First-principles data

crystal, symmetry, case, measured, theory, mean atomic volume [Å^3/atom]
Hf5Zr3N8, Cm, -1% uniaxial strain along [010], -, PET-OMAD-S (machine-learned potential), 11
strontium rhodium oxide Sr2RhO4, I4/mmm, at 5 GPa, -, PET-OMat-S (machine-learned potential), 14
hexagonal BN, -, -1% biaxial strain in the (0001) plane, unstrained BN (P63/mmc): volume = 9.04 Å³/atom (diffraction), DFT-LDA, 8
F2FeO2Tl, P-1, -, -, PBE+U, 13
ordered HgSe0.5Te0.5, P4/mmm, -, -, PET-OMat-S (machine-learned potential), 27
hexagonal La2O3, P-3m1, -1.5% biaxial strain in the (0001) plane, unstrained La2O3 (Ia-3): volume = 18.62 Å³/atom (diffraction), DFT (r2SCAN), 16
tantalum niobium molybdenum carbide Ta2NbMo2C5, I4/mmm, -2% biaxial strain in the (001) plane, -, DFT (PBE), 11
BN2Sb, P-6m2, -, -, rev-vdW-DF2, 12
potassium lanthanum zirconium oxide KLaZr2O6, I-42m, -3.6% biaxial strain in the (001) plane, -, SevenNet-l3i5 (machine-learned potential), 14
ordered Hf0.5Ti0.5O2, P2_1/m, at 3 GPa, -, DFT (PBE), 11
NbTe, P-3m1, -, -, rev-vdW-DF2, 23
barium zirconium lead oxide Ba2ZrPbO6, P4/mmm, -, -, PET-OMAD-S+D3(BJ) (machine-learned potential), 15
ordered Ge0.1Si0.9, R3m, -1.5% biaxial strain in the (0001) plane, -, PET-OMAD-S (machine-learned potential), 20
ordered Mg0.5Zn0.5O, P-6m2, -, -, DFT (PBEsol), 11
Cr-V-W-Mn compound Cr2VWMn4, R-3m, +1.5% biaxial strain in the (0001) plane, -, DFT (PBEsol), 12
Ag-In-Au-Sn compound AgIn4AuSn4, C2, +0.8% biaxial strain in the (010) plane, -, DFT (PBEsol), 25
V2O5, I4/mmm, at 1.5 GPa, "V2O5 (Pmmn) at ambient pressure: volume = 12.80 Å³/atom (292 K, diffraction)", DFT-LDA, 15
magnesium ruthenium phosphide MgRuP2, R3m, -, -, PET-OMat-S (machine-learned potential), 21
scandium vanadium germanide ScVGe4, F222, +1% biaxial strain in the (010) plane, -, PET-OMat-S (machine-learned potential), 17
rubidium zinc arsenide RbZn4As3, P4/mmm, +1.6% uniaxial strain along [110], "unstrained RbZn4As3 (P4/mmm): volume = 22.52 Å³/atom (200 K, diffraction)", CHGNet 0.3.0+D3(BJ) (machine-learned potential), 22
Ti, Im-3m, at 5 GPa, "Ti (Im-3m) at ambient pressure: volume = 17.68 Å³/atom (298 K, diffraction)", MACE-MPA-0 (machine-learned potential), 16
BNiO4Sn, Cmce, -, -, PBE+U, 12
Co-Au-In-Bi compound CoAu2InBi, P3m1, -, -, SevenNet-l3i5 (machine-learned potential), 23
Y-Sc-Pb compound YScPb, I4/mmm, -, -, DFT (PBE), 28